Within WC, a (001) thin film of TiAu<sub>2</sub> (ca. 13 Å thick) is found to have an E<sub>vac</sub> − E<sub>F</sub> of 5.3 eV. HfTiN (space group Pmn2<sub>1</sub>) was studied in MACE-MPA-0 (machine-learned potential) (remark: without LO-TO splitting), where its maximum zone-center phonon frequency (no LO-TO splitting) equals 498 cm^-1. Within DFT (PBE), lead at the indium position in a sheet of InTe (Pb doping level: 25%) (remark: doubtful: the k-mesh, or the interpolation on it, may be too coarse) is found to have an E<sub>vac</sub> − E<sub>F</sub> of 4.4 eV. Within PBE0@PBE, a free-standing 2D crystal of WMoO<sub>6</sub> (space group Pm) (1-layer) (remark: doubtful) is found to have an electron affinity of 6.3 eV. The (010) surface of PtNiGe2 (space group Pmc21) (17.9 Å film) was studied in DFT (PBEsol), where its E<sub>vac</sub> − E<sub>F</sub> equals 4.8 eV. TiSb<sub>2</sub>(101) surface (space group I4/mcm) (4.3 Å thick film) was studied in r2SCAN meta-GGA, where its density of states N(E) averaged over approximately E<sub>F</sub> ± 0.2 eV equals 0.859 states/eV per atom. MgCdO<sub>2</sub> (space group P4/mmm) was studied in r²SCAN+D4 (remark: doubtful: it includes the strain energy of another functional's geometry), where its mixing enthalpy with respect to Fm-3m CdO and Fm-3m MgO equals 169.8 meV atom⁻¹. Within PBE+D3(BJ), BiTaS<sub>4</sub> (space group Cm) is found to have a volume per atom of 22 Å³ per atom. I substituting for Se in Pb2SSe (space group R-3m) (1 in 7) was studied in SevenNet-0 (machine-learned potential), where its ΔE<sub>sub</sub> equals -0.1 eV. Within r²SCAN+D3(BJ), a free-standing 2D crystal of Janus SnSSe (space group P3m1) (thickness of 2 layers) (remark: doubtful) is found to have an E<sub>vac</sub> − E<sub>VBM</sub> of 6.2 eV. Within DFT-LDA, a (010) thin film of TiNbO<sub>4</sub> (thickness ≈ 10 Å, indexed as {110} in the underlying tetragonal cell, Se substituted for the outermost O) is found to have a mean distance to the closest neighbouring atom of 2.006 Å, a thickness between the outermost atoms of 11.07 Å and a d<sub>NN</sub> between a substituted site and the rest of the film of 2.564 Å. Within r2SCAN meta-GGA, indium at the silicon position (site 3 of 3) in Ge<sub>7</sub>Si<sub>3</sub> (space group Cm) (1/9 substitution) (remark: doubtful: it includes the strain energy of another functional's geometry) is found to have a ΔE<sub>sub</sub> of 0.5 eV. Ti<sub>2</sub>Pt<sub>2</sub>GeSi(11-20) surface (space group R3m) (8.3 Å thick film) was studied in r2SCAN meta-GGA, where its mean distance to the closest neighbouring atom equals 2.480 Å, its distance between the top and bottom atomic planes of the slab equals 6.456 Å and its minimum interatomic distance equals 2.397 Å. Within DFT (PBEsol), a (100) thin film of IrPtSi<sub>2</sub> (≈7-Å-thick layer with the outermost Ir substituted by Ru, indices in the ordered crystal's lattice basis) is found to have a density of states N(E) averaged over approximately E<sub>F</sub> ± 0.2 eV of 0.522 states/eV per atom. Within HSE06@PBE, the (010) surface of In2GaAlAs4 (space group Cm) (8.3 Å film) is found to have a theoretical E<sub>g</sub> of 1.7 eV. Experimentally, PbBr2 (Pnma) has a band gap of 4.1 eV (8 K, two-photon excitation spectroscopy). PbBr<sub>2</sub> (space group P6<sub>3</sub>mc) was studied in HSE03, where its theoretical smallest direct gap equals 3.133 eV.